crystal	space group	case	functional	result	expt.
ZrCe₃O₈	No. 123	-	hybrid DFT (HSE06)	calculated minimum vertical gap between the valence and conduction bands 3.69 eV; calculated band gap with SOC 3.58 eV; crystal density 7.07 g/cc; signed distance to the hull of all other phases (positive above) 46 meV/atom	-
MgTb₂Ge₃	No. 62	-	DFT (r2SCAN)	crystal density 6.98 g/cc; signed distance to the hull of all other phases (positive above) 24 meV/atom; N(EF) 0.16 per eV per atom	-
Sr2Ta2O7	Fd-3m	(211) surface	DFT (r2SCAN)	VBM depth below vacuum 5.20 eV	-
Bi₂O₂S	No. 58	-	r2SCAN+rVV10	crystal density 9.06 g/cc; signed distance to the hull of all other phases (positive above) -45 meV/atom; cohesion energy 3.86 eV atom⁻¹	-
Cu₃AsS₄	No. 215	-	hybrid DFT (HSE06)	formation energy per atom -0.27 eV atom⁻¹	Cu3AsS4 (phase not stated): formation enthalpy -172.2 kJ/mol (298 K, EMF)
Y3PtAg2	P-3m1	-	DFT (r2SCAN)	V/N 22.7 A^3/atom	-
ordered Mg₀.₂Cd₀.₈O(110) surface	No. 82	-	r2SCAN+rVV10	surface formation energy 1.40 J/m²	-
ordered CdSe₀.₅S₀.₅	No. 156	-	derived from AMSET without the carriers' screening of phonons (r2SCAN's bands fitted to HSE06's, with spin-orbit coupling), and from the phonons' Boltzmann equation (r2SCAN+rVV10)	peak n-type ZT at 300 K with the calculated lattice thermal conductivity 0.011	-
Al₁₆Co₇Ti₆	No. 225	-	DFT (r2SCAN)	max. atomic moment 0.32 μB; magnetization 0.11 T; absolute value of the spin polarization at EF 51 %	-
NaMgBO3	C2/c	-	DFT (r2SCAN)	V/N 9.9 A^3/atom	volume 10.02 Å³/atom (295 K, diffraction)
MoTa₄As₄	No. 87	-	the Boltzmann equation for a metal (on r2SCAN's electron-phonon coupling, with PBEsol's spin-orbit correction)	electron mean free path at 300 K 6.6 nm; ρph(300 K) 66.04 μΩ·cm; electrical resistivity of a square nanowire 8 nm wide at 300 K (r2SCAN, with any SOC correction) 106.2 μΩ·cm; Drude relaxation time at 300 K (r2SCAN, with any spin-orbit correction) 13.9 fs; ratio of worst-direction to best-direction resistivity in r2SCAN, after any SOC correction 1.16; minimum over directions of the phonon-limited resistivity ρ at 300 K (r2SCAN, with SOC correction if any) 62.97 μΩ·cm	-
AgMgLa	No. 189	-	DFT (r2SCAN)	bulk modulus B0 50 GPa	-
In₄MgSc₃	No. 139	-	r2SCAN+rVV10	shear modulus G 45 GPa; Young's modulus 112 GPa	-
SnAlMo₃Nb₃(31̄2̄1) surface	No. 146	-	r2SCAN+rVV10	surface formation energy 2.77 J/m²	-
BeZnGe2As4	I-4	-	DFT (r2SCAN)	a-axis lattice thermal conductivity at 300 K (r2SCAN, phonon BTE) 28.92 W/(m·K); κph(300 K) parallel to b from the Peierls–Boltzmann equation at the r²SCAN level 28.92 W/(m·K); lattice thermal conductivity κL in the c direction at 300 K from the phonon BTE with the r2SCAN functional 25.16 W/(m·K); r2SCAN BTE mean free path Λ50 at 50% thermal conductivity accumulation at 300 K 289.8 nm; directionally averaged lattice thermal conductivity κl at 300 K for a monoisotopic composition (Peierls–Boltzmann equation, r2SCAN) 28.97 W/(m·K); relative weight of four-phonon processes in the scattering of heat-conducting phonons at 300 K (r2SCAN Boltzmann transport) 7.8 %	-
FeBa₂TlO₅	No. 15	-	r2SCAN+U	calculated electronic band gap 1.07 eV	-